Calculated properties

[r²SCAN] cubic Sr11In7 [Fm-3m]: mean linear expansion coefficient α at 100 K = 15.5 ppm/K, mean linear expansion coefficient α at 200 K = 17.1 ppm/K, mean linear expansion coefficient α at 300 K = 17.4 ppm/K, mean linear expansion coefficient α at 400 K = 17.5 ppm/K, mean linear expansion coefficient α at 500 K = 17.6 ppm/K, mean linear expansion coefficient α at 700 K = 17.6 ppm/K
[r²SCAN] tetragonal Ag2CuSbS4 [I-42m]: mean linear expansion coefficient α at 100 K = 2.9 ppm/K, mean linear expansion coefficient α at 200 K = 6.9 ppm/K, mean linear expansion coefficient α at 300 K = 8.1 ppm/K, mean linear expansion coefficient α at 400 K = 8.6 ppm/K, mean linear expansion coefficient α at 500 K = 8.8 ppm/K, mean linear expansion coefficient α at 700 K = 9.1 ppm/K
[r²SCAN] HfGeO4 [I41/a]: mean linear expansion coefficient α at 1000 K = 6.5 ppm/K, mean linear expansion coefficient α at 1300 K = 6.6 ppm/K
[r²SCAN+rVV10] B3 AlSb: mean linear expansion coefficient α at 100 K = 0.8 ppm/K, mean linear expansion coefficient α at 200 K = 3.4 ppm/K, mean linear expansion coefficient α at 300 K = 4.3 ppm/K, mean linear expansion coefficient α at 400 K = 4.7 ppm/K, mean linear expansion coefficient α at 500 K = 4.9 ppm/K, mean linear expansion coefficient α at 700 K = 5.0 ppm/K [lab value: linear thermal expansion coefficient = 4.2 10⁻⁶/K (300 K)]
[r²SCAN+rVV10] Ga4SbAs3 [P-43m]: mean linear expansion coefficient α at 1000 K = 7.1 ppm/K, mean linear expansion coefficient α at 1300 K = 7.1 ppm/K
[r²SCAN] cubic Ga4As3N [P-43m]: mean linear expansion coefficient α at 100 K = 3.1 ppm/K, mean linear expansion coefficient α at 200 K = 6.1 ppm/K, mean linear expansion coefficient α at 300 K = 7.2 ppm/K, mean linear expansion coefficient α at 400 K = 7.7 ppm/K, mean linear expansion coefficient α at 500 K = 8.0 ppm/K, mean linear expansion coefficient α at 700 K = 8.2 ppm/K
[r²SCAN] palmierite-type Ba3V2O8: mean linear expansion coefficient α at 100 K = 11.7 ppm/K, mean linear expansion coefficient α at 200 K = 14.4 ppm/K, mean linear expansion coefficient α at 300 K = 15.4 ppm/K, mean linear expansion coefficient α at 400 K = 15.9 ppm/K, mean linear expansion coefficient α at 500 K = 16.2 ppm/K, mean linear expansion coefficient α at 700 K = 16.5 ppm/K
[r²SCAN] Ba2ZnTeO6 [Fm-3m]: mean linear expansion coefficient α at 1000 K = 14.8 ppm/K
[r²SCAN] hexagonal Sc8Te [P-62m]: mean linear expansion coefficient α at 100 K = 7.8 ppm/K, mean linear expansion coefficient α at 200 K = 10.7 ppm/K, mean linear expansion coefficient α at 300 K = 11.4 ppm/K, mean linear expansion coefficient α at 400 K = 11.8 ppm/K, mean linear expansion coefficient α at 500 K = 11.9 ppm/K, mean linear expansion coefficient α at 700 K = 12.2 ppm/K
[r²SCAN] orthorhombic V3SiC [Cmcm]: mean linear expansion coefficient α at 1000 K = 9.0 ppm/K
[r²SCAN+rVV10] Th3P4-type La3Se4: mean linear expansion coefficient α at 100 K = 12.6 ppm/K, mean linear expansion coefficient α at 200 K = 14.7 ppm/K, mean linear expansion coefficient α at 300 K = 15.3 ppm/K, mean linear expansion coefficient α at 400 K = 15.5 ppm/K, mean linear expansion coefficient α at 500 K = 15.6 ppm/K, mean linear expansion coefficient α at 700 K = 15.8 ppm/K
[r²SCAN] cubic Hf6Pd7Al16 [Fm-3m]: mean linear expansion coefficient α at 100 K = 5.5 ppm/K, mean linear expansion coefficient α at 200 K = 8.6 ppm/K, mean linear expansion coefficient α at 300 K = 9.6 ppm/K, mean linear expansion coefficient α at 400 K = 10.0 ppm/K, mean linear expansion coefficient α at 500 K = 10.2 ppm/K, mean linear expansion coefficient α at 700 K = 10.4 ppm/K
[r²SCAN] trigonal GeSi7O16 [P3121]: mean linear expansion coefficient α at 200 K = 5.5 ppm/K, mean linear expansion coefficient α at 300 K = 7.0 ppm/K, mean linear expansion coefficient α at 400 K = 8.0 ppm/K, mean linear expansion coefficient α at 500 K = 8.6 ppm/K, mean linear expansion coefficient α at 700 K = 9.2 ppm/K, mean linear expansion coefficient α at 1000 K = 9.6 ppm/K
[r²SCAN+rVV10] Bi3SbTe6 [R-3m]: mean linear expansion coefficient α at 1000 K = 14.2 ppm/K
[r²SCAN+rVV10] cubic In3AlAs4 [P-43m]: mean linear expansion coefficient α at 100 K = 1.9 ppm/K, mean linear expansion coefficient α at 200 K = 4.2 ppm/K, mean linear expansion coefficient α at 300 K = 5.0 ppm/K, mean linear expansion coefficient α at 400 K = 5.3 ppm/K, mean linear expansion coefficient α at 500 K = 5.4 ppm/K, mean linear expansion coefficient α at 700 K = 5.5 ppm/K
[r²SCAN] tetragonal Zr2Ga [I4/mcm]: mean linear expansion coefficient α at 1000 K = 10.2 ppm/K
[r²SCAN] B1 CrN: mean linear expansion coefficient α at 100 K = 1.3 ppm/K, mean linear expansion coefficient α at 200 K = 4.1 ppm/K, mean linear expansion coefficient α at 300 K = 5.8 ppm/K, mean linear expansion coefficient α at 400 K = 6.7 ppm/K, mean linear expansion coefficient α at 500 K = 7.2 ppm/K, mean linear expansion coefficient α at 700 K = 7.7 ppm/K [lab value: CrN (Fm-3m): linear thermal expansion coefficient = 9.4 10⁻⁶/K (film, industrial PVD coating)]
[r²SCAN] orthorhombic Ti3Sn [Cmcm]: mean linear expansion coefficient α at 100 K = 6.1 ppm/K, mean linear expansion coefficient α at 200 K = 9.2 ppm/K, mean linear expansion coefficient α at 300 K = 10.0 ppm/K, mean linear expansion coefficient α at 400 K = 10.3 ppm/K, mean linear expansion coefficient α at 500 K = 10.5 ppm/K, mean linear expansion coefficient α at 700 K = 10.7 ppm/K
[r²SCAN] rhombohedral Mo3Te4 [R-3]: mean linear expansion coefficient α at 100 K = 7.2 ppm/K, mean linear expansion coefficient α at 200 K = 8.6 ppm/K, mean linear expansion coefficient α at 300 K = 8.9 ppm/K, mean linear expansion coefficient α at 400 K = 8.9 ppm/K, mean linear expansion coefficient α at 500 K = 8.9 ppm/K, mean linear expansion coefficient α at 700 K = 8.7 ppm/K
[r²SCAN] Cr2(CN2)3 [R-3c]: mean linear expansion coefficient α at 1300 K = 6.5 ppm/K
[r²SCAN] cubic Ti8CN7 [Fm-3m]: mean linear expansion coefficient α at 1000 K = 9.4 ppm/K, mean linear expansion coefficient α at 1300 K = 9.6 ppm/K
[r²SCAN] cubic Ta4Co2N [Fd-3m]: mean linear expansion coefficient α at 100 K = 3.7 ppm/K, mean linear expansion coefficient α at 200 K = 5.3 ppm/K, mean linear expansion coefficient α at 300 K = 6.0 ppm/K, mean linear expansion coefficient α at 400 K = 6.3 ppm/K, mean linear expansion coefficient α at 500 K = 6.5 ppm/K, mean linear expansion coefficient α at 700 K = 6.7 ppm/K
[r²SCAN] orthorhombic SnGe3O8 [Immm]: mean linear expansion coefficient α at 100 K = 1.9 ppm/K, mean linear expansion coefficient α at 200 K = 4.3 ppm/K, mean linear expansion coefficient α at 300 K = 5.8 ppm/K, mean linear expansion coefficient α at 400 K = 6.6 ppm/K, mean linear expansion coefficient α at 500 K = 7.2 ppm/K, mean linear expansion coefficient α at 700 K = 7.7 ppm/K
[r²SCAN] CuGeAsSe [R3m]: mean linear expansion coefficient α at 1000 K = 10.1 ppm/K, mean linear expansion coefficient α at 1300 K = 10.2 ppm/K
[r²SCAN] spinel ZnGa2O4 [Fd-3m]: mean linear expansion coefficient α at 1000 K = 8.8 ppm/K, mean linear expansion coefficient α at 1300 K = 8.9 ppm/K
[r²SCAN] ThCr2Si2-type BaRh2As2 [I4/mmm]: mean linear expansion coefficient α at 100 K = 10.3 ppm/K, mean linear expansion coefficient α at 200 K = 12.9 ppm/K, mean linear expansion coefficient α at 300 K = 13.6 ppm/K, mean linear expansion coefficient α at 400 K = 13.9 ppm/K, mean linear expansion coefficient α at 500 K = 14.2 ppm/K, mean linear expansion coefficient α at 700 K = 14.5 ppm/K
[r²SCAN] zeta-Nb2O5: mean linear expansion coefficient α at 100 K = 0.9 ppm/K, mean linear expansion coefficient α at 200 K = 2.7 ppm/K, mean linear expansion coefficient α at 300 K = 3.8 ppm/K, mean linear expansion coefficient α at 400 K = 4.3 ppm/K, mean linear expansion coefficient α at 500 K = 4.6 ppm/K, mean linear expansion coefficient α at 700 K = 4.9 ppm/K [lab value: Nb2O5 (phase not stated): linear thermal expansion coefficient = 0 10⁻⁶/K (300 to 473 K)]
[r²SCAN] cubic La3YO6 [Ia-3]: mean linear expansion coefficient α at 1000 K = 8.7 ppm/K, mean linear expansion coefficient α at 1300 K = 8.8 ppm/K
[r²SCAN+rVV10] trigonal Mo2Se3S [P3m1]: mean linear expansion coefficient α at 1000 K = 8.5 ppm/K, mean linear expansion coefficient α at 1300 K = 8.5 ppm/K
[r²SCAN+rVV10] rhombohedral Sn3GeTe4 [R3m]: mean linear expansion coefficient α at 100 K = 13.3 ppm/K, mean linear expansion coefficient α at 200 K = 14.3 ppm/K, mean linear expansion coefficient α at 300 K = 14.5 ppm/K, mean linear expansion coefficient α at 400 K = 14.6 ppm/K, mean linear expansion coefficient α at 500 K = 14.6 ppm/K, mean linear expansion coefficient α at 700 K = 14.6 ppm/K
[r²SCAN] V5S8 [C2/m]: mean linear expansion coefficient α at 1000 K = 12.1 ppm/K
[r²SCAN] tetragonal BaNb7O9 [P4/mmm]: mean linear expansion coefficient α at 1000 K = 7.6 ppm/K, mean linear expansion coefficient α at 1300 K = 7.7 ppm/K